Relaxed structures from a DFT study of interstitial Ar in Bi2Te3 (R-3m)

They can include metastable forms and reference structures, such as a clean host or a free molecule. Learned potentials proposed many of the starting structures, and made any amorphous part.

A periodic cell (ArBi38Te57), relaxed in r2SCAN+rVV10:
96
Lattice="-4.3949 10.1496 -10.4599 -15.3822 3.8061 0 -4.3949 12.687 10.4599" pbc="T T T"
Te -19.747 13.962 -10.411
Bi -17.573 12.666 -8.4
Bi -13.188 12.698 -8.396
Bi -8.792 12.704 -8.395
Te -4.387 7.604 -6.681
Te -15.368 11.419 -6.671
Te -10.986 11.435 -6.682
Te -6.596 11.433 -6.688
Te -17.583 15.222 -6.711
Te -8.804 15.234 -6.695
Te -13.203 15.271 -6.732
Te -10.982 6.331 -3.772
Te -6.594 6.326 -3.777
Te -17.597 10.151 -3.79
Te -13.194 10.159 -3.777
Te -8.795 10.152 -3.778
Te -4.412 10.175 -3.799
Te -15.395 13.969 -3.786
Te -10.98 13.957 -3.759
Te -6.591 13.97 -3.779
Te -17.564 17.799 -3.768
Te -8.805 17.777 -3.72
Te -13.164 17.601 -3.58
Bi -8.789 5.058 -2.063
Bi -4.393 5.065 -2.062
Bi -15.392 8.904 -2.059
Bi -10.995 8.884 -2.065
Bi -6.587 8.883 -2.068
Bi -17.605 12.7 -2.082
Bi -13.211 12.707 -2.071
Bi -8.778 12.684 -2.06
Bi -19.753 16.521 -2.083
Bi -6.59 16.502 -2.053
Bi -13.173 5.066 -2.05
Bi -10.948 16.439 -1.967
Bi -15.424 16.461 -1.999
Bi -17.64 20.306 -1.974
Bi -13.184 20.291 -1.889
Bi -8.706 20.29 -1.946
Te -15.446 11.461 -0.052
Te -10.984 3.747 -0.036
Te -6.593 3.807 0.002
Te -2.202 3.864 0.036
Te -13.217 7.608 -0.049
Te -8.794 7.619 -0.031
Te -4.394 7.611 -0.044
Te -10.992 11.422 -0.033
Te -6.582 11.412 -0.021
Te -17.588 15.231 -0.015
Te -13.239 15.237 -0.011
Te -8.735 15.215 0.015
Te -19.771 19.026 0.016
Te -15.393 19.034 0.023
Te -10.98 19.025 0.034
Te -17.58 22.839 0.048
Te -13.181 22.829 0.032
Te -21.912 22.793 0.053
Bi -13.27 10.159 1.947
Bi -8.791 10.157 1.893
Bi -11.03 6.285 1.953
Bi -6.578 6.302 1.972
Bi -15.394 6.353 2.049
Bi -4.335 10.141 1.978
Bi -11.026 14.008 1.968
Bi -6.55 13.988 2
Bi -17.6 10.17 2.05
Bi -15.386 13.949 2.053
Bi -17.606 17.734 2.084
Bi -8.763 17.741 2.075
Bi -13.197 17.765 2.064
Bi -19.754 21.557 2.083
Bi -15.389 21.565 2.07
Bi -10.98 21.564 2.066
Te -11.147 8.808 3.547
Te -6.456 8.804 3.582
Te -8.81 12.849 3.582
Te -15.401 8.908 3.75
Te -13.17 12.673 3.72
Te -17.579 12.699 3.776
Te -19.793 16.456 3.768
Te -15.386 16.479 3.779
Te -10.993 16.489 3.761
Te -6.578 16.48 3.789
Te -17.565 20.274 3.801
Te -13.181 20.298 3.781
Ar -8.789 10.151 5.232
Te -15.381 11.406 6.686
Te -17.561 15.195 6.713
Te -13.172 15.212 6.698
Te -8.775 15.179 6.733
Te -19.774 19.035 6.712
Te -11.125 11.495 6.882
Te -6.434 11.49 6.915
Bi -15.363 13.934 8.412
Bi -11.002 13.997 8.49
Bi -6.552 14.016 8.506

A periodic cell (ArBi38Te57, charge +2), relaxed in r2SCAN+rVV10:
96
Lattice="-4.3949 10.1496 -10.4599 -15.3822 3.8061 0 -4.3949 12.687 10.4599" pbc="T T T"
Te -19.736 13.994 -10.408
Bi -13.229 12.595 -8.416
Bi -8.732 12.567 -8.441
Bi -17.569 12.679 -8.405
Te -8.783 15.089 -6.814
Te -13.215 15.167 -6.8
Te -4.38 7.601 -6.693
Te -15.383 11.399 -6.674
Te -10.972 11.4 -6.712
Te -6.569 11.4 -6.695
Te -17.623 15.231 -6.701
Te -11.001 6.303 -3.835
Te -6.591 6.337 -3.803
Te -17.601 10.168 -3.774
Te -13.232 10.162 -3.844
Te -8.824 10.167 -3.83
Te -4.444 10.16 -3.8
Te -15.527 14.009 -3.85
Te -11.033 14.016 -3.837
Te -6.604 13.989 -3.778
Te -17.591 17.765 -3.785
Te -13.217 17.72 -3.705
Te -8.667 17.754 -3.556
Bi -8.805 4.972 -2.209
Bi -11.046 8.878 -2.177
Bi -13.288 12.742 -2.192
Bi -6.629 8.908 -2.102
Bi -17.634 12.687 -2.06
Bi -8.855 12.715 -2.129
Bi -19.849 16.473 -2.077
Bi -15.441 16.515 -2.099
Bi -17.53 20.289 -2.069
Bi -13.172 5.058 -2.05
Bi -4.394 5.13 -2.047
Bi -15.391 8.902 -2.044
Bi -10.961 16.471 -1.998
Bi -13.113 20.267 -1.987
Bi -6.497 16.454 -1.945
Bi -8.672 20.304 -1.882
Te -11.204 11.499 -0.218
Te -6.602 3.676 -0.072
Te -8.822 7.496 -0.089
Te -15.445 11.469 -0.054
Te -6.662 11.473 -0.081
Te -10.97 3.764 -0.034
Te -2.198 3.877 0.014
Te -13.204 7.62 -0.048
Te -4.467 7.67 0.008
Te -13.213 15.176 0.041
Te -8.772 15.198 0.014
Te -19.633 19.026 0.003
Te -15.322 19.002 0
Te -10.961 18.997 0.037
Te -17.504 22.815 -0.041
Te -13.167 22.794 -0.037
Te -17.686 15.187 0.098
Te -21.878 22.811 0.058
Bi -9.143 9.995 1.526
Bi -6.593 5.945 1.723
Bi -11.109 13.949 1.918
Bi -11.069 6.252 1.992
Bi -15.4 6.377 2.031
Bi -13.314 10.128 1.99
Bi -17.641 10.205 2.005
Bi -4.474 10.391 2.034
Bi -6.491 14.088 2.002
Bi -15.339 21.549 2.044
Bi -19.683 21.567 2.034
Bi -15.453 13.923 2.101
Bi -13.162 17.738 2.064
Bi -8.756 17.744 2.052
Bi -17.467 17.798 2.087
Bi -10.959 21.536 2.052
Te -11.06 8.861 3.598
Te -13.199 12.65 3.738
Te -10.94 16.418 3.739
Te -15.441 8.923 3.753
Te -17.708 12.733 3.763
Te -15.339 16.464 3.808
Te -6.515 16.547 3.758
Te -19.691 16.638 3.772
Te -17.512 20.315 3.797
Te -13.152 20.284 3.77
Te -7.409 10.497 3.862
Te -8.636 12.959 3.868
Ar -6.267 7.703 4.309
Te -10.881 11.323 6.61
Te -13.151 15.128 6.613
Te -15.352 11.381 6.702
Te -17.558 15.185 6.729
Te -8.717 15.264 6.729
Te -19.763 19.04 6.716
Te -6.451 11.456 6.916
Bi -10.905 13.799 8.26
Bi -15.337 13.913 8.412
Bi -6.534 14.026 8.514

A periodic cell (ArBi20Te30, charge +2), relaxed in r2SCAN+rVV10:
51
Lattice="-10.9873 3.8061 0 -2.1975 6.3435 -10.4599 -2.1975 -8.8809 -10.4599" pbc="T T T"
Te -15.298 1.256 -20.88
Bi -13.004 -0.128 -18.807
Bi -8.718 0.128 -18.831
Te -6.627 -1.198 -17.167
Te -10.792 -1.311 -17.126
Te -13.174 2.404 -17.069
Te -8.771 2.547 -17.024
Ar -5.437 -4.225 -16.503
Te -10.925 1.278 -14.291
Te -6.548 1.331 -14.306
Te -13.191 5.14 -14.304
Te -8.673 -2.521 -14.21
Te -12.969 -2.479 -14.079
Te -4.286 -2.422 -14.103
Bi -6.655 3.877 -12.673
Bi -10.998 3.812 -12.586
Bi -13.223 7.654 -12.576
Bi -10.86 -3.847 -12.469
Bi -8.732 0.026 -12.53
Bi -4.391 0.092 -12.5
Bi -6.498 -3.779 -12.422
Bi -13.078 0.036 -12.43
Te -13.189 2.463 -10.559
Te -8.804 2.582 -10.511
Te -4.493 2.665 -10.502
Te -11.047 6.321 -10.531
Te -6.615 6.455 -10.518
Te -4.301 -5.067 -10.434
Te -6.594 -1.272 -10.416
Te -10.905 -1.245 -10.385
Te -8.801 -5.108 -10.326
Bi -2.464 1.149 -8.822
Bi -4.654 5.302 -8.719
Bi -11.021 1.119 -8.558
Bi -8.782 5.09 -8.504
Bi -2.155 -6.386 -8.36
Bi -4.413 -2.548 -8.364
Bi -6.684 1.267 -8.42
Bi -8.767 -2.579 -8.318
Te -6.639 3.835 -6.769
Te -2.178 -3.83 -6.658
Te -8.863 0.01 -6.66
Te -4.456 0 -6.718
Te -10.917 3.858 -6.671
Te -12.253 6.265 -6.489
Te -6.625 -1.171 -3.908
Te -8.789 2.646 -3.854
Te -2.18 -1.156 -3.848
Te -4.368 2.52 -3.641
Bi -6.733 1.293 -2.167
Bi -2.083 1.304 -1.999

A periodic cell (ArBi20Te30, charge +2), relaxed in HSE06:
51
Lattice="-10.9873 3.8061 0 -2.1975 6.3435 -10.4599 -2.1975 -8.8809 -10.4599" pbc="T T T"
Bi -13.082 -0.112 -18.901
Bi -8.842 -0.046 -18.852
Te -13.215 2.365 -17.267
Te -6.64 -1.379 -17.193
Te -10.979 -1.318 -17.096
Ar -4.123 1.276 -16.561
Te -8.819 -2.489 -14.351
Te -11.044 1.367 -14.357
Te -13.172 -2.503 -14.271
Te -4.415 -2.45 -14.296
Te -8.692 5.074 -14.166
Te -6.689 1.354 -14.135
Te -13.038 5.043 -14.08
Bi -6.643 -3.782 -12.622
Bi -8.948 -0.018 -12.648
Bi -13.198 0.075 -12.587
Bi -10.972 -3.753 -12.539
Bi -4.466 -0.006 -12.496
Bi -10.923 3.747 -12.473
Bi -13.054 7.482 -12.46
Bi -6.558 3.818 -12.409
Te -6.798 -1.179 -10.622
Te -8.774 -5.061 -10.504
Te -4.426 -5.121 -10.542
Te -11.099 -1.263 -10.5
Te -2.237 -1.268 -10.506
Te -10.859 6.255 -10.45
Te -13.174 10.062 -10.491
Te -4.354 2.477 -10.388
Te -6.54 6.35 -10.423
Te -8.775 2.435 -10.267
Bi -4.73 -2.685 -8.914
Bi -2.22 -6.751 -8.703
Bi -8.917 -2.551 -8.472
Bi -6.626 1.189 -8.383
Bi -2.095 1.357 -8.368
Bi -11.054 1.488 -8.353
Bi -8.675 5.039 -8.357
Bi -4.422 4.961 -8.375
Te -6.697 -3.806 -6.811
Te -8.875 -0.048 -6.704
Te -2.139 3.799 -6.666
Te -3 -2.242 -6.561
Te -6.556 3.663 -6.623
Te -10.891 3.87 -6.622
Te -4.175 0.237 -6.387
Te -4.337 2.572 -3.809
Te -8.743 2.53 -3.741
Te -2.084 -1.267 -3.611
Bi -2.157 1.273 -2.075
Bi -6.532 1.268 -2.049

A periodic cell (ArBi20Te30, charge +1, net moment 1 μB), relaxed in HSE06:
51
Lattice="-10.9873 3.8061 0 -2.1975 6.3435 -10.4599 -2.1975 -8.8809 -10.4599" pbc="T T T"
Bi -13.231 0.041 -18.957
Bi -8.807 0.042 -18.927
Te -6.696 -1.324 -17.21
Te -11.003 -1.183 -17.21
Te -13.27 2.516 -17.234
Te -13.205 -2.471 -14.323
Te -4.426 -2.459 -14.327
Te -8.809 -2.436 -14.316
Te -11.011 1.347 -14.316
Te -6.629 1.347 -14.293
Te -13.198 5.032 -14.192
Bi -10.967 -3.808 -12.63
Bi -6.636 -3.767 -12.615
Bi -4.466 0.023 -12.562
Bi -13.257 0.141 -12.593
Bi -8.822 0.083 -12.587
Bi -11.007 3.83 -12.546
Bi -6.714 3.832 -12.515
Bi -13.241 7.632 -12.476
Te -8.827 -5.086 -10.58
Te -6.67 -1.254 -10.553
Te -4.427 2.567 -10.557
Te -4.435 -4.991 -10.542
Te -11.053 -1.266 -10.515
Te -2.235 -1.254 -10.51
Te -11.025 6.374 -10.535
Te -6.618 6.393 -10.503
Te -8.881 2.509 -10.435
Bi -11.05 0.957 -8.707
Bi -2.337 -6.457 -8.509
Bi -8.788 -2.648 -8.516
Bi -4.478 -2.53 -8.514
Bi -6.607 1.242 -8.508
Bi -4.471 5.069 -8.482
Bi -2.252 1.409 -8.414
Bi -8.797 5.197 -8.411
Te -2.417 -4.008 -6.891
Te -8.726 -0.184 -6.915
Te -4.433 -0.009 -6.759
Te -6.645 3.784 -6.75
Te -6.647 -3.825 -6.735
Te -2.291 3.882 -6.735
Te -11.042 4.566 -6.495
Ar -11.065 1.51 -5.538
Te -6.626 -1.213 -3.82
Te -4.418 2.598 -3.847
Te -8.682 2.648 -3.747
Te -2.387 -1.147 -3.638
Bi -6.576 1.276 -2.074
Bi -2.278 1.348 -2.066
Te -0.03 -0.024 -0.115

A periodic cell (ArBi20Te30), relaxed in HSE06:
51
Lattice="-10.9873 3.8061 0 -2.1975 6.3435 -10.4599 -2.1975 -8.8809 -10.4599" pbc="T T T"
Bi -8.845 -0.063 -18.91
Bi -13.179 -0.016 -18.848
Te -6.638 -1.295 -17.162
Te -11.013 -1.337 -17.133
Te -13.231 2.495 -17.141
Te -13.154 -2.468 -14.253
Te -8.787 -2.505 -14.244
Te -4.383 -2.501 -14.249
Te -10.978 1.325 -14.23
Te -13.194 5.115 -14.217
Te -8.917 5.209 -14.055
Te -6.57 1.105 -14.029
Bi -10.989 -3.789 -12.538
Bi -6.598 -3.795 -12.534
Bi -13.187 0.031 -12.536
Bi -8.846 -0.03 -12.477
Bi -11.045 3.841 -12.482
Bi -13.101 7.625 -12.475
Bi -4.361 -0.044 -12.448
Bi -6.585 3.831 -12.375
Te -8.806 -5.03 -10.457
Te -11.061 -1.296 -10.489
Te -8.799 2.59 -10.528
Te -4.374 2.553 -10.479
Te -6.566 6.304 -10.492
Te -13.163 10.106 -10.471
Te -4.415 -5.032 -10.435
Te -6.607 -1.282 -10.444
Te -13.166 2.486 -10.398
Te -10.909 6.371 -10.439
Bi -2.196 -6.426 -8.468
Bi -4.393 -2.559 -8.55
Bi -8.869 -2.548 -8.452
Bi -6.618 1.313 -8.474
Bi -10.922 1.235 -8.445
Bi -2.135 1.299 -8.449
Bi -8.781 5.046 -8.392
Bi -4.382 5.068 -8.391
Te -6.763 -3.939 -6.85
Te -2.059 -3.94 -6.872
Te -4.41 0.165 -6.891
Te -8.775 -0.039 -6.708
Te -10.99 3.751 -6.697
Te -6.596 3.772 -6.677
Te -2.194 3.775 -6.68
Ar -4.391 -2.542 -5.235
Te -8.739 2.579 -3.788
Te -4.346 2.569 -3.763
Te -2.022 -1.133 -3.619
Bi -2.137 1.334 -2.018
Bi -6.588 1.352 -2

A periodic cell (ArBi20Te30, charge +2), relaxed in DD-RSH-CAM:
51
Lattice="-10.9873 3.8061 0 -2.1975 6.3435 -10.4599 -2.1975 -8.8809 -10.4599" pbc="T T T"
Bi -13.086 -0.112 -18.892
Bi -8.842 -0.043 -18.842
Te -6.638 -1.376 -17.163
Te -13.219 2.365 -17.245
Te -10.982 -1.321 -17.069
Ar -4.125 1.273 -16.561
Te -8.814 -2.485 -14.378
Te -11.041 1.374 -14.386
Te -13.168 -2.499 -14.299
Te -4.413 -2.449 -14.325
Te -6.693 1.361 -14.164
Te -8.69 5.078 -14.193
Te -13.033 5.042 -14.099
Bi -8.949 -0.015 -12.66
Bi -6.641 -3.779 -12.63
Bi -13.198 0.075 -12.597
Bi -10.97 -3.753 -12.548
Bi -4.466 -0.003 -12.509
Bi -10.917 3.743 -12.478
Bi -13.048 7.481 -12.466
Bi -6.558 3.816 -12.415
Te -6.804 -1.178 -10.626
Te -8.774 -5.059 -10.503
Te -4.431 -5.122 -10.547
Te -11.098 -1.262 -10.502
Te -2.241 -1.268 -10.507
Te -13.174 10.056 -10.493
Te -4.351 2.477 -10.389
Te -10.858 6.253 -10.449
Te -6.54 6.352 -10.423
Te -8.773 2.437 -10.266
Bi -4.733 -2.682 -8.911
Bi -2.226 -6.745 -8.701
Bi -8.917 -2.549 -8.462
Bi -6.621 1.182 -8.373
Bi -2.096 1.351 -8.356
Bi -4.423 4.964 -8.364
Bi -11.063 1.475 -8.338
Bi -8.675 5.04 -8.347
Te -6.696 -3.807 -6.782
Te -8.874 -0.054 -6.672
Te -6.56 3.656 -6.599
Te -2.142 3.797 -6.639
Te -10.889 3.863 -6.597
Te -3.008 -2.254 -6.547
Te -4.184 0.237 -6.355
Te -8.739 2.536 -3.769
Te -4.332 2.575 -3.834
Te -2.074 -1.263 -3.633
Bi -6.53 1.268 -2.058
Bi -2.152 1.277 -2.078

A periodic cell (ArBi20Te30, charge +1, net moment 1 μB), relaxed in DD-RSH-CAM:
51
Lattice="-10.9873 3.8061 0 -2.1975 6.3435 -10.4599 -2.1975 -8.8809 -10.4599" pbc="T T T"
Bi -13.231 0.039 -18.945
Bi -8.808 0.042 -18.916
Te -6.698 -1.327 -17.182
Te -11.003 -1.184 -17.183
Te -13.271 2.514 -17.204
Te -13.2 -2.459 -14.352
Te -4.423 -2.458 -14.352
Te -8.806 -2.43 -14.345
Te -11.012 1.346 -14.344
Te -6.629 1.348 -14.323
Te -13.195 5.029 -14.214
Bi -10.968 -3.802 -12.638
Bi -6.635 -3.768 -12.626
Bi -4.466 0.024 -12.573
Bi -13.255 0.138 -12.598
Bi -8.823 0.083 -12.596
Bi -11.003 3.828 -12.556
Bi -6.712 3.83 -12.525
Bi -13.239 7.632 -12.489
Te -8.826 -5.085 -10.581
Te -6.671 -1.254 -10.553
Te -4.429 2.566 -10.557
Te -4.436 -4.989 -10.539
Te -11.053 -1.269 -10.515
Te -2.239 -1.245 -10.511
Te -11.023 6.372 -10.534
Te -6.618 6.391 -10.502
Te -8.876 2.51 -10.439
Bi -11.054 0.968 -8.698
Bi -2.337 -6.458 -8.501
Bi -8.79 -2.65 -8.508
Bi -4.479 -2.526 -8.504
Bi -6.607 1.245 -8.499
Bi -4.473 5.069 -8.472
Bi -2.252 1.404 -8.405
Bi -8.801 5.191 -8.4
Te -2.421 -4.011 -6.866
Te -8.727 -0.188 -6.894
Te -6.647 -3.827 -6.706
Te -4.436 -0.012 -6.73
Te -6.647 3.778 -6.72
Te -2.294 3.88 -6.708
Te -11.047 4.547 -6.481
Ar -11.066 1.505 -5.537
Te -4.417 2.6 -3.876
Te -6.622 -1.208 -3.847
Te -8.677 2.652 -3.771
Te -2.388 -1.137 -3.661
Bi -6.574 1.275 -2.083
Bi -2.273 1.353 -2.074
Te -0.03 -0.022 -0.114

A periodic cell (ArBi20Te30), relaxed in DD-RSH-CAM:
51
Lattice="-10.9873 3.8061 0 -2.1975 6.3435 -10.4599 -2.1975 -8.8809 -10.4599" pbc="T T T"
Bi -8.846 -0.067 -18.902
Bi -13.18 -0.016 -18.837
Te -11.016 -1.341 -17.104
Te -6.64 -1.298 -17.133
Te -13.233 2.493 -17.112
Te -13.15 -2.464 -14.282
Te -8.784 -2.501 -14.272
Te -4.382 -2.498 -14.278
Te -10.978 1.329 -14.26
Te -13.19 5.117 -14.245
Te -8.918 5.217 -14.077
Te -6.566 1.103 -14.047
Bi -10.987 -3.79 -12.549
Bi -6.598 -3.796 -12.545
Bi -13.187 0.032 -12.547
Bi -8.848 -0.03 -12.485
Bi -4.356 -0.046 -12.455
Bi -11.044 3.839 -12.491
Bi -13.098 7.621 -12.485
Bi -6.584 3.829 -12.385
Te -8.806 -5.028 -10.455
Te -11.063 -1.295 -10.49
Te -8.805 2.59 -10.528
Te -4.371 2.55 -10.476
Te -6.566 6.306 -10.491
Te -13.163 10.105 -10.472
Te -4.415 -5.035 -10.436
Te -6.609 -1.28 -10.447
Te -13.161 2.486 -10.398
Te -10.908 6.37 -10.438
Bi -2.199 -6.428 -8.46
Bi -4.395 -2.557 -8.54
Bi -6.624 1.315 -8.468
Bi -8.872 -2.545 -8.443
Bi -10.922 1.238 -8.435
Bi -2.134 1.299 -8.44
Bi -8.781 5.045 -8.381
Bi -4.384 5.068 -8.381
Te -4.414 0.166 -6.873
Te -6.769 -3.944 -6.827
Te -2.059 -3.947 -6.85
Te -8.779 -0.042 -6.68
Te -10.99 3.748 -6.667
Te -2.197 3.772 -6.652
Te -6.598 3.768 -6.648
Ar -4.391 -2.542 -5.235
Te -8.737 2.582 -3.816
Te -4.344 2.572 -3.792
Te -2.016 -1.128 -3.642
Bi -2.136 1.337 -2.026
Bi -6.585 1.355 -2.007

A periodic cell (ArBi20Te30, charge +1, net moment 1 μB), relaxed in HSE06:
51
Lattice="-10.9873 3.8061 0 -2.1975 6.3435 -10.4599 -2.1975 -8.8809 -10.4599" pbc="T T T"
Bi -13.177 -0.11 -18.976
Bi -8.874 0.008 -18.978
Te -13.12 2.354 -17.365
Te -6.816 -1.467 -17.338
Te -11.041 -1.287 -17.187
Ar -4.476 0.237 -15.994
Te -13.215 -2.463 -14.32
Te -8.822 -2.464 -14.301
Te -11.022 1.324 -14.286
Te -4.411 -2.59 -14.204
Te -13.071 5.178 -14.216
Te -6.79 1.386 -14.109
Bi -6.66 -3.783 -12.563
Bi -11.018 -3.722 -12.588
Bi -13.16 7.606 -12.635
Bi -13.208 0.024 -12.548
Bi -8.913 0.026 -12.516
Bi -4.453 0.015 -12.472
Bi -10.968 3.814 -12.529
Bi -6.676 3.882 -12.527
Te -8.867 -5.062 -10.554
Te -6.62 -1.24 -10.554
Te -4.424 2.512 -10.575
Te -11.024 6.335 -10.578
Te -4.435 -5.064 -10.517
Te -2.235 -1.239 -10.536
Te -8.819 2.585 -10.501
Te -6.633 6.43 -10.543
Te -11.078 -1.295 -10.435
Bi -2.26 -6.651 -8.71
Bi -8.803 -2.569 -8.508
Bi -6.682 1.274 -8.488
Bi -2.242 1.312 -8.496
Bi -4.539 4.964 -8.506
Bi -8.797 5.122 -8.472
Bi -4.444 -2.395 -8.407
Bi -10.995 1.396 -8.404
Te -6.624 -3.815 -6.75
Te -2.28 3.791 -6.765
Te -10.983 3.91 -6.754
Te -8.843 -0.024 -6.745
Te -4.514 0.091 -6.745
Te -6.696 3.753 -6.741
Te -2.248 -3.058 -6.481
Te -6.615 -1.211 -3.853
Te -2.216 -1.207 -3.867
Te -8.805 2.639 -3.865
Te -4.43 2.615 -3.871
Bi -6.637 1.305 -2.152
Bi -2.274 1.413 -2.129
Te -0.065 0.001 -0.054
